Computed values

crystal & space group & system & method & remark & result & measured \\
\hline
BiAsTe & Pnma & - & DFT-PBEsol & - & average volume per atom 28.4 A^3/atom & - \\
HfPd5 & Cmmm & - & DFT-HSE06 & - & mean density of states in a window of roughly ±0.2 eV centred on E_F 0.208 states/eV per atom & - \\
HgGa₄As₄Se & R3m & - & DFT-r2SCAN & - & ΔE_f -0.41 eV atom⁻¹ & - \\
Au₃Cu₃P₂S₈ & P1 & - & PET-OMat-S (machine-learned potential) & - & average volume per atom 20.3 A^3/atom & - \\
GePt₂S₄Se₂ & P3m1 & - & DFT-HSE06 & doubtful: it includes the strain energy of another functional's geometry & ΔE_f -0.33 eV atom⁻¹ & - \\
Bi2YS4I & C2/m & - & PET-MAD-S 1.6 (machine-learned potential) & doubtful: it relaxed to a cell whose proportions differ from the given one's by over 8% & ΔE_f -1.11 eV atom⁻¹ & - \\
Mn₃PtPdNi₇ & Fmmm & - & PET-OMat-S (machine-learned potential) & - & ΔE_f -0.17 eV atom⁻¹ & - \\
Sn₂ZrPbO₆ & P4mm & - & DFT-HSE06 & - & calculated minimum direct energy gap 3.341 eV & - \\
zincblende ZnS & - & - & GW (G₀W₀@HSE06) & - & calculated band gap 3.82 eV & band gap = 3.84 eV (β, zincblende) \\
Lu₃Cu₃SeS₅ & P31m & [11̄00], [112̄0] shear strain component = +1.5% & r2SCAN+D4 & doubtful & m_e* 0.70 m₀ & - \\
LiTaPtZn & F4̄3m & - & N12 & doubtful & ε_∞ (isotropic average) 22.30; zero-frequency electronic refractive index (directional average) 4.722 & - \\
Zr₆FeCd₅ & Immm & - & DFT-PBEsol & - & average volume per atom 20.0 A^3/atom & - \\
UAsS & I4/mmm & - & DFT-HSE06 & - & calculated band gap 0.00 eV & UAsS (P4/nmm): band gap = 0 eV (a metal, no gap) \\
IrRhSi₂ & P2₁/m & (010) in-plane biaxial strain of +1%, no out-of-plane cell relaxation & DFT-PBEsol & doubtful: the average over energy may be far from the value at the Fermi level itself, and can even change the other way & mean density of states in a window of roughly ±0.2 eV centred on E_F 0.336 states/eV per atom & - \\
Fe3B & Pnma & +0.5% uniaxial strain along [001] & DFT-PBEsol & - & mean density of states in a window of roughly ±0.4 eV centred on E_F 1.014 states/eV per atom; degree of spin polarisation around E_F 9.99 %; largest on-site spin moment 2.071 Bohr magnetons; elastic strain energy 0.213 meV/atom; longitudinal stress in uniaxial tension (+) or compression (−) 1.404 GPa & - \\
PbSnS₂ & Amm2 & under biaxial strain of +0.5% in the (001) plane & rVV10 & - & hole conductivity effective mass (directional harmonic mean) 0.233 m₀; elastic strain energy 0.482 meV/atom; average of the two in-plane principal stresses (tension taken as positive) 0.588 GPa & - \\
BaGe₃O₄ & P6̄2c & - & DFT-HSE06 & - & calculated minimum direct energy gap 3.080 eV & - \\
Pb₂H₃Cl & P3̄m1 & constrained to the Pb₂H₃Br lattice & HSE06+BSE & - & optical transition energy (median) 3.860 eV & - \\
NiGe & P4/mmm & on the lattice of NiSi & CHGNet 0.3.0 (machine-learned potential) & - & compression modulus 401 GPa & - \\
ZrAu₂ & Cmmm & - & WC & - & mean density of states in a window of roughly ±0.4 eV centred on E_F 0.581 states/eV per atom & - \\
Ga₅N₃P₂ & R3m & under biaxial strain of +3% in the (0001) plane & DFT-r2SCAN & - & average volume per atom 15.4 A^3/atom & - \\
KAg2PCl6 & R3 & +2% biaxial strain in the (0001) plane & r2SCAN50 & - & calculated minimum direct energy gap 6.839 eV & - \\
tetragonal Cu₃AsS₄ & - & pressurized to 6 GPa & DFT-HSE06 & - & calculated minimum direct energy gap 1.164 eV & Cu3AsS4 (I-42m) at ambient pressure: band gap = 1.2 eV \\
Pb₃CdBi & P2₁/m & - & SevenNet-l3i5 (machine-learned potential) & doubtful: it relaxed to a cell whose proportions differ from the given one's by over 8%; without LO-TO splitting & highest Γ-point phonon frequency 86 cm-1 & - \\